r2SCAN meta-GGA gives PbGe₃Te₄ [Cm] a hole mass (harmonic mean over directions) of 0.241 m_e. rVV10 gives a sheet of SnCuO2 [Cm] (2 layers) a calculated band gap of 0.00 eV. PET-OMat-S (machine-learned potential) predicts that W3SiC4 [P-43m] has a volume of 12.4 Å³ per atom. r2SCAN meta-GGA predicts that an isolated sheet of Bi₂OS₂ has an electron affinity of 3.98 eV. GGA-PBE gives Ni2InBi [Pmn21] a density of states within about 0.2 eV of the Fermi level of 0.674 states/eV per atom. GGA-PBE gives the (111) surface of AuCu3-type ScIn3 [Pm-3m] (10.3 Å film) (remark: doubtful) a density of states within about 0.2 eV of the Fermi level of 0.545 states/eV per atom. HSE06@PBE gives the (100) surface of α-PbO2-type GeO2 [Pbcn] (8.8 Å film) an ionization potential of 9.74 eV. HSE06@PBE gives the SnSe₂(0 0 1) surface [Fd-3m] (8.3 Å thick film) an ionization potential of 6.18 eV. GGA-PBEsol predicts that a neutral Al interstitial in MgCu2-type SrAl2 [Fd-3m] (24-atom cell) has a density of states within about 0.4 eV of the Fermi level of 0.435 states/eV per atom. GGA-PBE predicts that TiNbC [P3m1] (remark: doubtful: it includes the strain energy of another functional's geometry) has an energy of formation of -0.58 eV per atom. HSE06 hybrid DFT gives Ag₂CdHgAs₂S₆ [P1] (remark: doubtful: it includes the strain energy of another functional's geometry) an energy of mixing from AgHgAsS3 and AgCdAsS3 in the Cc structure of -0.234 meV/atom. r2SCAN meta-GGA predicts that a neutral vacant cadmium site (VCd) (site 1 of 2) in SrCaCd₄P₄ [C2/m] (calculated in a cell of 30 atoms) has a mean outward shift of the defect site's first shell of neighbours of 0.023 Å and a largest shift of a host atom of 0.254 Å. r2SCAN meta-GGA predicts that a neutral N vacancy (next to 6 Zr) in HfZr2CN2 [P3m1] (24-atom cell) has a mean outward shift of the defect site's first shell of neighbours of 0.047 Å and a largest shift of a host atom of 0.048 Å. PET-OMat-S (machine-learned potential) predicts that HfTaC₂ [Cm] has a shear modulus (Hill average) of 189.8 GPa, a Young's modulus (Hill average) of 461.2 GPa and a Poisson's ratio (Hill average) of 0.215. Measurements on HfTaC2 (alloy, Fm-3m) find a Young's modulus of 523.8 GPa. r2SCAN meta-GGA gives a (010) surface slab of Nb₂As₃P (about 8 Å thick, orientation given in the ordered crystal's axes, with bismuth in place of the outermost arsenic) a work function of 4.25 eV. EAM (force field) gives the WMo₂(10-10) surface [P-3m1] (15.4 Å thick film) a surface energy of 2.56 J/m². r2SCAN meta-GGA predicts that the (11-20) surface of AgAl3 [P-6m2] (7.2 Å film) has a work function of 4.12 eV. SCAN gives the (010) surface of Ga2AlPAs2 [Cm] (5.9 Å film) an ionization potential of 5.49 eV. GGA-PBE gives the TaNi₃(1 0 0) surface [Pmmn] (4.3 Å thick film) a work function of 4.86 eV. DFT-LDA predicts that the InGaTe₅(1 0 0) surface [I-4] (4.0 Å thick film) (remark: doubtful: the cell's symmetry or starting geometry may have kept it from a lower structure) has an ionization potential of 5.10 eV. GGA-PBEsol predicts that MgHg₃Zn₄S₈ [R3m] has an energy of formation of -0.62 eV per atom. PBE+D3(BJ) gives an isolated sheet of 1T-SnSSe (2L) (remark: doubtful) an electron affinity of 5.03 eV. AM05 gives Cd3Ag2Hg10Te15 [C2] (middle pair) (remark: doubtful: it includes the strain energy of another functional's geometry) an interaction energy of the pair (negative for attraction) of 0.077 eV. rev-vdW-DF2 predicts that Sn₂SSe₂Te [Pm] has a density of states within about 0.2 eV of the Fermi level of 0.163 states/eV per atom.